BEEF-vdW predicts that NiPdTi2Si4 in Pm, monoclinic has a density of states within about 0.2 eV of the Fermi level of 0.422 states/eV per atom.
r2SCAN+D3(BJ)-ATM predicts that C4H12Cl2CuN20 in P4nc has a volume of 10.0 Å³ per atom. As measured, C4H12Cl2CuN20 (P4nc) has a volume of 10.27 Å³/atom (294 K, diffraction).
r2SCAN+rVV10 gives SiBiS in C2/m, monoclinic an energy of formation of -0.27 eV per atom.
TPSS gives 1T-tantalum ditelluride in P-3m1, trigonal a computed band gap of 0.00 eV. As measured, TaTe2 (C2/m) has a band gap of 0 eV (metallic, no gap).
PET-OMat-S (machine-learned potential) predicts that NbBaP2 in R-3m, rhombohedral has a shear modulus (Hill average) of 44.46 GPa, a Young's modulus (Hill average) of 112.2 GPa, an elastic constant C11 of 125.0 GPa, an elastic constant C12 of 33.49 GPa, an elastic constant C13 of 64.14 GPa and an elastic constant C33 of 146.0 GPa.
HSE06+D3(BJ) gives TaPCl in Cm, monoclinic (remark: doubtful: it includes the strain energy of another functional's geometry) an energy of formation of -0.65 eV per atom.
LDA gives SnCoTiLi in F-43m, cubic a mean electron mass of 4.98 electron masses.
OFR2 predicts that Al3Fe2Mn in Cmmm, orthorhombic has a volume of 11.9 Å³ per atom.